First-principles data

At the DFT (PBE) level, LaO4P (Cmcm, #63) shows a formation enthalpy of -2.69 eV per atom. Experiment gives LaO4P (P21/c) a formation enthalpy of -1994 kJ/mol (powder, 298 K, oxide melt solution calorimetry).
At the PET-OMAD-S (machine-learned potential) level, Bi3Pt2Sb (P21, #4) shows a formation enthalpy of -0.30 eV per atom.
According to DFT (PBE), Co3Pt2Ni3 (Pm) (remark: doubtful: it includes the strain energy of another functional's geometry) has a formation enthalpy of 0.04 eV per atom.
According to MACE-MPA-0 (machine-learned potential), AlAs5Ga4 (R3m, #160) has a formation enthalpy of -0.38 eV per atom.
At the r²SCAN+rVV10 level, BaCuO2 (Pmma, #51) (remark: doubtful: it includes the strain energy of another functional's geometry) shows a formation enthalpy of -1.86 eV per atom.
According to DFT (PBE), Cr2CoB (I-4) has a formation enthalpy of -0.23 eV per atom.
At the PET-OMAD-S (machine-learned potential) level, TaTi (Cmmm, #65) shows a formation enthalpy of 0.05 eV per atom.
At the DFT (PBE) level, Mn2NNi2 (Cmmm, #65) shows a formation enthalpy of -0.15 eV per atom.
According to PBEsol+D3(BJ), Cd5Se4Te (I-4m2, #119) has a formation enthalpy of -0.43 eV per atom.
According to DFT-LDA, B4 OZn has a formation enthalpy of -1.78 eV per atom. In experiments on OZn (P63mc), the formation enthalpy is -350.5 kJ/mol (hexagonal, 298 K).
At the PET-OMat-S (machine-learned potential) level, HfN3TiV (P3m1, #156) shows a formation enthalpy of -1.52 eV per atom.
According to DFT (PBE), AsCoY (P63/mmc, #194) has a formation enthalpy of -0.87 eV per atom.
At the DFT (PBEsol) level, InScN2 (Cm) shows a formation enthalpy of -0.87 eV per atom.
At the r2SCAN meta-GGA level, Cd2CrMnPt2 (Pm, #6) (remark: doubtful: it includes the strain energy of another functional's geometry) shows a formation enthalpy of -0.17 eV per atom.
According to DFT (PBEsol), LiSbTe2 (Imma, #74) has a formation enthalpy of -0.42 eV per atom.
At the MACE-MPA-0 (machine-learned potential) level, AlCu9Pt2 (P4/mmm, #123) shows a formation enthalpy of -0.15 eV per atom.